We ran PET-OMAD-S (machine-learned potential) on Ta2W (#123) and found that its formation energy from the elements is -0.06 eV atom⁻¹.
When Ca4Cu3Ag3Ga2 (#166) (2/2 superlattice) is calculated with r2SCAN, the formation energy from the elements is -0.25 eV atom⁻¹.
When RbKBa2P2 (#115) (2/2 superlattice) is calculated with r2SCAN, the formation energy from the elements is -0.84 eV atom⁻¹.
We ran LDA on WV2Re2Al (#44) (1/1 superlattice) (remark: doubtful: it includes the strain energy of another functional's geometry) and found that its formation energy from the elements is -0.05 eV atom⁻¹.
We ran r2SCAN+rVV10 on Sr3Pb3Sn2O2 (R-3m) (2 + 2 superlattice) (remark: doubtful: it includes the strain energy of another functional's geometry) and found that its formation energy from the elements is -1.08 eV atom⁻¹.
When Ca2LuGeN (#123) is calculated with SevenNet-0 (machine-learned potential), the formation energy from the elements is -0.94 eV atom⁻¹.
We ran PET-OMat-S (machine-learned potential) on Sr4RhAu (#123) (1/1 superlattice) and found that its formation energy from the elements is -0.35 eV atom⁻¹.
We ran r2SCAN on ordered IrSn0.5Ge0.5 (#187) (3/3 superlattice) and found that its formation energy from the elements is -0.24 eV atom⁻¹.
We ran SOGGA on HfZrRh2Pd2Ag2 (Pmmm) (2 + 2 superlattice) and found that its formation energy from the elements is -0.61 eV atom⁻¹.
We ran r2SCAN+D4 on a free-standing 2D crystal of SiS2 (silicon(IV) sulfide) and found that its formation energy from the elements is -0.66 eV atom⁻¹.
When L12 TiPd3 (#221) is calculated with r2SCAN, the formation energy from the elements is -0.66 eV atom⁻¹. Experimentally, TiPd3 (P63/mmc) has a formation enthalpy of -260 kJ/mol.
We ran HSE06 on Ti3Sb (#63) (remark: doubtful: it includes the strain energy of another functional's geometry) and found that its formation energy from the elements is -0.40 eV atom⁻¹.
We ran r2SCAN on Zr2CuAsP (#156) (4/4 superlattice) and found that its formation energy from the elements is -1.04 eV atom⁻¹.
When Nb2V2CrMoAl2 (#31) (2/2 superlattice) is calculated with PBEsol, the formation energy from the elements is -0.12 eV atom⁻¹.
When GdCuSi (P63/mmc) is calculated with PBEsol, the formation energy from the elements is -0.69 eV atom⁻¹.
We ran LDA on Li2SiS3 (#9) (remark: doubtful: it includes the strain energy of another functional's geometry) and found that its formation energy from the elements is -1.16 eV atom⁻¹.
We ran SCAN on Cs2KCu3AsP (#160) (remark: doubtful: it includes the strain energy of another functional's geometry) and found that its formation energy from the elements is -0.32 eV atom⁻¹.
We ran MACE-MPA-0 (machine-learned potential) on CoZnGe (#38) and found that its formation energy from the elements is -0.12 eV atom⁻¹.
When a free-standing 2D crystal of Ta2CSeTe is calculated with r2SCAN+D3(BJ), the formation energy from the elements is -0.68 eV atom⁻¹.
We ran r2SCAN on B8 aluminium phosphide and found that its formation energy from the elements is -0.44 eV atom⁻¹. When AlP (F-43m) is measured, the formation enthalpy is -164.5 kJ/mol, or -0.8525 eV/atom (298 K, relative to white phosphorus).
We ran OFR2 on Ca2AgO3 (#12) (remark: doubtful: it includes the strain energy of another functional's geometry) and found that its formation energy from the elements is -2.09 eV atom⁻¹.
When Zr2Ta2FeCo (P422) (2 + 2 superlattice) is calculated with MACE-MPA-0 (machine-learned potential), the formation energy from the elements is -0.16 eV atom⁻¹.
We ran LDA on Zr4NiCo (#97) (remark: doubtful: it includes the strain energy of another functional's geometry) and found that its formation energy from the elements is -0.29 eV atom⁻¹.
We ran GAM on Pt5Ru (#65) and found that its formation energy from the elements is 0.05 eV atom⁻¹.